{"compound": "Co2AuSe4", "space_group": "Fd-3m", "method": "r2SCAN+rVV10", "calculated VBM–CBM gap [eV]": 0.0}
{"compound": "Rh2BiSb", "space_group": "Pmn2_1", "method": "HSE06", "calculated VBM–CBM gap [eV]": 0.0}
{"compound": "Y2Mg3N4", "space_group": "P6_3/mmc", "method": "HSE06", "calculated VBM–CBM gap [eV]": 2.3}
{"compound": "BaAl2ON2", "space_group": "Pca2_1", "method": "HSE06", "calculated VBM–CBM gap [eV]": 2.6}
{"compound": "indium(III) oxide", "space_group": "R-3m", "method": "r2SCAN+rVV10", "calculated VBM–CBM gap [eV]": 1.4, "expt.": "In2O3 (cubic, Ia-3): band gap = 2.8 eV (direct)"}
{"compound": "EuGe39Se32S8", "space_group": "P1", "method": "HSE06", "calculated VBM–CBM gap [eV]": 1.8}
{"compound": "Be3AlAsTe3", "space_group": "P3m1", "method": "HSE06", "calculated VBM–CBM gap [eV]": 2.5}
{"compound": "Mo4SiSe8", "space_group": "F-43m", "method": "r2SCAN+rVV10", "calculated VBM–CBM gap [eV]": 0.6}
{"compound": "Fe6RuPd", "space_group": "P4mm", "method": "r2SCAN", "calculated VBM–CBM gap [eV]": 0.0}
{"compound": "tungsten sulfoselenide", "space_group": "P-3m1", "method": "HSE06", "calculated VBM–CBM gap [eV]": 1.0, "expt.": "WSeS (P3m1): optical gap = 1.9 eV (film, 1 layer, 0 K, photoluminescence)"}
{"compound": "Li3Mg2Be2Al3S10", "space_group": "I-42d", "method": "GW (G0W0@r2SCAN)", "calculated VBM–CBM gap [eV]": 5.4}
{"compound": "CuGaSi2P4", "space_group": "I-42m", "method": "HSE06+D3", "calculated VBM–CBM gap [eV]": 1.2}
{"compound": "GdIn7TeSe19", "space_group": "P2_1", "method": "HSE06", "calculated VBM–CBM gap [eV]": 1.7}
{"compound": "LiTlAgInS4", "space_group": "I-4", "method": "DD-r2SCANH with spin-orbit coupling", "calculated VBM–CBM gap [eV]": 2.0}
{"compound": "tin sesquioxide", "space_group": "Iba2", "method": "HSE06", "calculated VBM–CBM gap [eV]": 2.3}
{"compound": "Cs5La6CuSe12", "space_group": "P321", "method": "HSE06", "calculated VBM–CBM gap [eV]": 2.6}
{"compound": "Cu2NiTi3O8", "space_group": "P4_332", "method": "r2SCAN+U", "calculated VBM–CBM gap [eV]": 0.9}
{"compound": "SrZn4Se5", "space_group": "P2_13", "method": "HSE06", "calculated VBM–CBM gap [eV]": 2.5}
{"compound": "SrLa2TaS6Cl", "space_group": "P21", "method": "HSE06", "calculated VBM–CBM gap [eV]": 2.6}
{"compound": "K5Pb3CuI12", "space_group": "P1", "method": "HSEsol", "calculated VBM–CBM gap [eV]": 3.3}
{"compound": "CmGe26Si26P", "space_group": "R3m", "method": "HSE06", "calculated VBM–CBM gap [eV]": 0.7}
{"compound": "ZnHf3V8O24", "space_group": "P-1", "method": "HSE06", "calculated VBM–CBM gap [eV]": 2.5}
{"compound": "KB4CN3", "space_group": "P-6m2", "method": "HSE06", "calculated VBM–CBM gap [eV]": 2.4}
{"compound": "Rb3NbTeS3", "space_group": "F-43m", "method": "DD-RSH-CAM with spin-orbit coupling", "calculated VBM–CBM gap [eV]": 3.3}
{"compound": "Ga5Al3F22", "space_group": "P1", "method": "HSE06", "calculated VBM–CBM gap [eV]": 6.0}
{"compound": "Al2Ge3O9", "space_group": "P-1", "method": "HSE06", "calculated VBM–CBM gap [eV]": 4.9}
{"compound": "beta-indium monoselenide", "method": "HSE06", "calculated VBM–CBM gap [eV]": 0.9, "expt.": "band gap = 1.34 eV (single crystal, 17 K, optical absorption edge)"}
{"compound": "AcRhO3", "space_group": "Pnma", "method": "r2SCAN", "calculated VBM–CBM gap [eV]": 0.7}
{"compound": "Ge2NbOF7", "space_group": "Pc", "method": "HSE06", "calculated VBM–CBM gap [eV]": 4.6}
{"compound": "Zr24Sn7PoO64", "space_group": "P-43m", "method": "HSE06", "calculated VBM–CBM gap [eV]": 4.5}
{"compound": "CsGaSe2-mC64", "method": "r2SCAN+rVV10", "calculated VBM–CBM gap [eV]": 2.4}
{"compound": "BaPdSi", "space_group": "P-6m2", "method": "r2SCAN+rVV10", "calculated VBM–CBM gap [eV]": 0.0}